Task: estimate the HSEsol result for BaIrGeO6 (P312) (remark: not the ground state).
Answer: largest on-site spin moment 1.343 μB

Task: estimate the DFT (r2SCAN) result for Ba4ZnCuO6 (C2/m).
Answer: largest on-site spin moment 0.565 μB

Q: What does hybrid DFT (HSE06) give for Sr2MnO2Cl2 (I4/mmm) (+1.6% axial strain in the [001] direction)?
A: The largest on-site spin moment is 4.293 μB, the energy relative to the unstrained structure is 0.796 meV/atom and the uniaxial stress (tension positive) is 0.842 GPa.

Task: estimate the TASK result for Ni2SiO4 spinel ((110)-plane biaxial strain: -1.6%).
Answer: largest on-site spin moment 1.675 μB
In experiments on unstrained Ni2SiO4 (Pnma), the ordered moment is 2.03 μB (for Ni, 2 K, neutron powder diffraction).

Q: What does TASK give for Mn2CoAl (F-43m) (+1.5% shear strain between [110] and [001]) (remark: doubtful: the run may have ended in a false, metastable or unconverged electronic or spin state)?
A: The largest on-site spin moment is 3.772 μB.

Q: What does DFT (PBEsol) give for Ba2FeLi (R3m)?
A: The largest on-site spin moment is 2.582 μB.

Q: What does PBEsol+SOC give for BaMnSn (P4/nmm)?
A: The largest on-site spin moment is 3.827 μB and the maximum absolute site-resolved orbital moment m_orb is 0.024 μB.

Q: What does HSEsol give for NiSiO3 (R-3)?
A: The largest on-site spin moment is 1.724 μB.

Task: estimate the DD-r2SCANH result for AgCrO2 (Cmcm).
Answer: largest on-site spin moment 2.546 μB

Q: What does TM give for Li2RuBr6 (R-3)?
A: The largest on-site spin moment is 1.359 μB.

Q: What does HISS give for TiVS4 (P2/m) (on the lattice of HfVS4)?
A: The largest on-site spin moment is 1.115 μB.

Q: What does hybrid DFT (HSE06) give for ZnFeP2O7 (P1)?
A: The largest on-site spin moment is 3.690 μB.

Task: estimate the hybrid DFT (HSE06) result for AuCrO2 (R-3m) (remark: not the ground state).
Answer: largest on-site spin moment 2.645 μB

Q: What does r2SCAN+rVV10 give for CrTiSi3C5 (P3m1) ((0001)-plane biaxial strain: +1%)?
A: The largest on-site spin moment is 1.822 μB, the energy relative to the unstrained structure is 3.149 meV/atom and the direction-averaged in-plane stress σip (positive for tension) is 4.494 GPa.

Q: What does r2SCAN+rVV10 give for CsLiMnTe2 (I-4m2) (remark: not the ground state)?
A: The largest on-site spin moment is 4.539 μB.

Q: What does hybrid DFT (HSE06) give for NiRe2O8 (P-3m1)?
A: The largest on-site spin moment is 1.764 μB.